Simulation summary

When Nb3AlC2 [P63/mmc] is calculated with r2SCAN meta-GGA, the net spin moment is 0.00 μB/atom.
When WSe3 [Ama2] is calculated with r2SCAN+rVV10, the formation energy from the elements is -0.07 eV/atom.
Experiment gives GaO(OH) (Pnma) a band gap of 5.27 eV (film). When β-GaO(OH) [Pmn21] is calculated with HSE06 hybrid DFT, the calculated direct band gap is 5.21 eV.
When hexagonal Sm3TiSb5 [P6_3/mcm] is calculated with r2SCAN+rVV10, the calculated density is 7.92 g/cm³, the signed distance to the hull of all other phases (positive above) is 44 meV per atom and the electronic density of states at the Fermi level N(E_F) is 0.35 per eV per atom.
We ran r2SCAN+rVV10 on monoclinic Na3YCl6 [P21/c] and found that its calculated direct band gap is 5.75 eV.
We ran r2SCAN meta-GGA on monoclinic CaIrBO5 [C2/c] and found that its V/N is 10.4 Å³/atom.
When PdPt2Ag [R-3m] is calculated with r2SCAN meta-GGA, the formation energy from the elements is -0.04 eV/atom.
As measured, LiAlSiO4 (low eucryptite) has a density of 2.63 g/cm³. When orthorhombic LiAlSiO4 [Imma] is calculated with r2SCAN meta-GGA, the calculated density is 3.49 g/cm³, the signed distance to the hull of all other phases (positive above) is 103 meV per atom and the cohesive energy of the solid is 5.97 eV/atom.
When rhombohedral Tl3Cu2Br5 [R32] is calculated with r2SCAN+rVV10, the V/N is 27.9 Å³/atom.
When YPd3S4 [Pm-3n] is calculated with HSE06 hybrid DFT, the calculated band gap is 0.00 eV.
When rhombohedral Mg8Zr2As3Se7 [R3m] is calculated with DFT-LDA, the net spin moment is 0.00 μB/atom.
When orthorhombic BiMn2O2(PO4) [Cmc2_1] is calculated with r2SCAN+U, the net spin moment is 0.00 μB/atom.
We ran rev-vdW-DF2 on Tl2PtAs2S6 [P-3] and found that its formation energy from the elements is -0.31 eV/atom.
We ran r2SCAN with independent particles and G0W0's gap, where absorption reaches 1 per μm on Ba2AlH7 [C2/c] (gap: G0W0, wavelength: 589, thickness: 500) (remark: by direct transitions alone, 0.15 eV above the indirect gap) and found that its photon energy at α = 1 × 10⁴ cm⁻¹ is 5.21 eV.
We ran r2SCAN meta-GGA on cubic W7Al [Im-3m] and found that its formation energy from the elements is 0.09 eV/atom.
As measured, Sb2Te3 (rhombohedral, R-3m) has a band gap of 0.3 eV. We ran HSE06 hybrid DFT on cubic Sb2Te3 [I-43d] and found that its calculated band gap is 1.52 eV.